First-principles data

crystal & symmetry & functional & remark & result & experiment \\
\hline
trigonal MoNbN & No. 156 & PBE & doubtful: it includes the strain energy of another functional's geometry & formation enthalpy -0.46 eV per atom & - \\
orthorhombic TiZr$_{3}$N$_{4}$ & No. 65 & r2SCAN & - & calculated bandgap energy 0.00 eV & - \\
vacancy-ordered double perovskite PtCs$_{2}$Cl$_{6}$ & - & PBEsol & - & atomic volume 29.4 Å^3/atom & volume 29.35 Å³/atom (diffraction) \\
orthorhombic ScGe & No. 63 & PW91 & - & calculated bandgap energy 0.00 eV & - \\